crystal; space group; system; experiment; theory; remark; result
Ni4Au2CuAgPb8; C2/m; -; -; HSE06; -; near-Fermi-level density of states (DOS, window half-width ≈ 0.4 eV) 0.440 states/eV per atom
monoclinic Ca2Mn2P2N; No. 12; -; -; r2SCAN; -; lowest Γ-point phonon frequency excluding acoustic modes (imaginary reported as negative) 162.2 cm-1
LaAu2ZnAl2; P-3m1; -; -; PBEsol; -; B_0 97 GPa
HfZrTa2Te8; P-3m1; neutral Ta vacancy, 36-atom cell, from the pure elements; -; HSE06+D3(BJ); doubtful: it includes the strain energy of another functional's geometry; defect formation energy 2.32 eV
orthorhombic Ba2Au4ZnGa3; No. 21; silicon replacing gallium (4-fold site), 1-in-9 replacement; -; r²SCAN+rVV10; -; near-Fermi-level density of states (DOS, window half-width ≈ 0.4 eV) 0.462 states/eV per atom
Ge2PtS2Te2; -; 2D slab; -; PBEsol; -; ionization potential 5.79 eV
tetragonal NbV5W4(110) slab; No. 123; 4.3 Å thick film; -; r2SCAN; -; work function φ 4.70 eV
triclinic Pt3Ge2Si2; No. 2; gallium replacing germanium, 1-in-10 replacement; -; PBEsol; -; substitutional energy -0.16 eV
hexagonal ordered Mg0.5Hg0.5I; No. 194; neutral iodine monovacancy, simulation box of 32 atoms; -; HSE06; -; "mean radial shift ⟨Δr⟩ of the defect's first neighbours (negative if inward) -0.060 Å; largest atomic shift in the host crystal 0.403 Å"
tetragonal lithium orthophosphate (Li3PO4); No. 121; -; Li3PO4 (Pnma): volume = 9.89 Å³/atom (diffraction); PBEsol; -; V/N 9.6 A^3/atom
rock-salt plutonium bismuthide(110) slab; -; 11.1 Å thick film; -; PBEsol+SOC; not the ground state; surface energy 1.04 J/m2
SrCaAuN; P21/m; -; -; r²SCAN+rVV10; -; calculated electronic gap between occupied and empty levels 0.000 eV
tetragonal lithium alanate (LiAlH4); No. 88; (001) slab, 7.8 Å thick film; -; rev-vdW-DF2; -; calculated lowest direct band-gap energy E_dir 4.769 eV
CsRbCd2SbAs; Imm2; -; -; PBEsol; -; "isotropic aggregate V_P 2.550 km s⁻¹; shear sound speed (polycrystalline) 1.465 km s⁻¹; Debye characteristic temperature from elastic data 152.2 K"
Ca2Mg6Y; P6/mmm; (10-10) surface, 7.9 Å film; -; HSEsol; doubtful; near-Fermi-level density of states (DOS, window half-width ≈ 0.2 eV) 0.784 states/eV per atom
sulphotsumoite (Bi3Te2S); -; cadmium replacing bismuth (next to 3 Bi), 1-in-18 replacement; -; r²SCAN+D3(BJ); doubtful: the moment doesn't fit the electron count, so bands are partly filled on this k-mesh; "net spin magnetisation per cell 0.556 μ_B; largest atomic spin magnetic moment 0.073 μ_B"
HfMoSn3Se10; Cm; sheet, 1 layer; -; rVV10; doubtful; CBM depth below vacuum 5.52 eV
Sn3S2SeTe3; R3; -; -; MS-B86bl; doubtful: it includes the strain energy of another functional's geometry; enthalpy of formation -0.13 eV atom⁻¹
cubic strontium yttrate (SrY2O4); No. 227; -; -; PBEsol; -; conduction-band effective mass 0.44 m₀
orthorhombic Mo2WNi3P3; No. 38; -; -; HSE06; -; enthalpy of formation -0.54 eV atom⁻¹
tetragonal HfMoN(110) slab; No. 129; 9.0 Å thick film; -; r²SCAN+rVV10+SOC; -; calculated VBM–CBM gap 0.00 eV
tetragonal MgCu2GeTe4; No. 121; silver replacing copper, 1-in-10 replacement; -; HSE06; doubtful: it includes the strain energy of another functional's geometry; substitutional energy 0.19 eV
rhombohedral ordered GaP0.375As0.625; No. 160; neutral phosphorus-on-gallium antisite (site 5 of 8), 48-atom host supercell, chemical potentials taken from the elemental phases; -; PBEsol; -; defect formation energy 2.54 eV
trigonal ordered Ba0.5Ca0.5ZnGa; No. 164; thallium replacing gallium, 1-in-8 replacement; -; LDA; -; near-Fermi-level density of states (DOS, window half-width ≈ 0.4 eV) 0.516 states/eV per atom